First-principles data

compound, symmetry, case, experimental value, functional, result
TlGaBi2, P4/mmm, -, -, PET-OMAD-S (machine-learned potential), heat of formation 0.05 eV per atom
cubic ReO3, Pm-3m, starting from the Pm-3m structure, volume 13.02 Å³/atom (diffraction), r2SCAN, V/N 13.1 A^3/atom
HfWO5, I4mm, -, -, vdW-DF-cx, V/N 19.2 A^3/atom
tin sulfide (SnS2), -, nanosheet, -, LAK, electron affinity χ 5.02 eV